DFT results

compound & space group & case & measured & functional & remark & result \\
\hline
AlB$_{4}$N$_{3}$As$_{2}$ & No. 8 & - & - & r2SCAN+D3(BJ) & - & shortest B–neighbor distance in the first coordination shell 1.414 Å; maximum distance from B to its first-shell neighbors 1.521 Å \\
B2 RuV & - & - & - & DFT-PBEsol & - & electronic DOS in a window of about ±0.2 eV centered on the Fermi energy 1.517 states/eV per atom; Fermi-surface average of v$_{F}$ 3.091 10⁵ m/s; Drude plasma energy ħω_p averaged over directions 6.046 eV; ⟨ρλ⟩ (orientational average) 5.056 10⁻¹⁶ Ω m² \\
SnZrPb$_{2}$O$_{6}$ & No. 99 & - & - & DFT-PBE & - & calculated density 8.198 g/cc; mean distance to the closest neighbouring atom 2.159 Å; a 5.863 Å; c-axis lattice parameter 4.244 Å; average Sn-site bond length (first coordination sphere) 2.047 Å \\
ZnSnTe$_{2}$ & - & atomically thin sheet & - & DFT-PBEsol & doubtful & electron affinity (EA) 4.69 eV \\
PtS (platinum monosulfide) & No. 131 & +3.6% [110]/[001] shear strain & unstrained PtS (P42/mmc): band gap 1.4 eV (powder, diffuse reflectance) & HSE06@PBE & - & computed lowest direct bandgap 1.587 eV \\
CoAl (cobalt aluminide) & No. 12 & +1% (010) biaxial strain & unstrained CoAl (Pm-3m): density 6.04 g/cm³ & DFT-PBE & - & a 8.559 Å; cell length b 3.833 Å; c-axis lattice parameter 5.005 Å; calculated density 5.796 g/cc; mean distance to the closest neighbouring atom 2.431 Å; shortest Co–neighbor distance in the first coordination shell 2.409 Å \\
beta-germanium(IV) nitride & - & -4.5% (0001) biaxial strain & - & DFT-PBEsol & - & strain energy per atom 67.66 meV per atom; ⟨σ$_{∥}$⟩ (tension positive) -18.88 GPa \\
SnAuNi$_{2}$ & No. 225 & - & - & MACE-MPA-0 (machine-learned potential) & without LO-TO splitting & highest Γ-point phonon frequency 162 cm⁻¹ \\
Al$_{6}$GaP$_{7}$ & No. 8 & -1% (010) biaxial strain & - & DFT-r2SCAN & - & a 16.70 Å; cell length b 3.897 Å; c-axis lattice parameter 9.385 Å; calculated density 2.629 g/cc; mean distance to the closest neighbouring atom 2.354 Å; shortest Ga–neighbor distance in the first coordination shell 2.353 Å \\
chalcopyrite silver thiogallate & - & - & bulk modulus 66.8 GPa & DFT-PBEsol & - & compression modulus 73 GPa \\
CoCrSeTe & - & atomically thin sheet & - & PET-OMat-S (machine-learned potential) & - & formation enthalpy -0.20 eV per atom \\
Co$_{6}$TaTi & No. 123 & - & - & DFT (LDA) & - & lowest zone-center optical phonon frequency (negative if imaginary) 146.2 cm⁻¹ \\